Comparing methods with experiment: lattice thermal conductivity at 300 K

### cubic ZnTe
| source | value | notes |
|---|---|---|
| PBEsol | 22.33 W/(m K) | calculated |
| r2SCAN | 20.42 W/(m K) | calculated |
| Boltzmann equation in r²SCAN+rVV10 | 20.56 W/(m K) | calculated |
| experiment | 18 W/(m K) | thermal conductivity, 300 K |

### 1T-ZrS2
| source | value | notes |
|---|---|---|
| r²SCAN+rVV10 | 12 W/(m K) | calculated |
| Boltzmann equation in r²SCAN+D4 | 12.09 W/(m K) | calculated |
| Boltzmann equation in r²SCAN+rVV10 | 12.27 W/(m K) | calculated |
| experiment | 2.22 W/(m K) | thermal conductivity |

### cubic Sc2O3
| source | value | notes |
|---|---|---|
| Boltzmann equation in the hybrid HSE06 | 14.25 W/(m K) | calculated |
| r2SCAN | 14 W/(m K) | calculated |
| Boltzmann equation in the hybrid HSE06, by the Boltzmann equation in HSE06 | 14.22 W/(m K) | calculated |
| experiment | 16.5 W/(m K) | thermal conductivity, 295 K |

### CaCd2Sb2 (P-3m1)
| source | value | notes |
|---|---|---|
| Boltzmann equation in r²SCAN | 1.9 W/(m K) | calculated |
| Slack's formula on r²SCAN+rVV10's elastic constants | 3.8 W/(m K) | calculated |
| Boltzmann equation in r²SCAN+rVV10 | 2.19 W/(m K) | calculated |
| experiment | 1.06 W/(m K) | thermal conductivity, 295 K, less the electrons' part, measured total less a negligible Wiedemann-Franz part |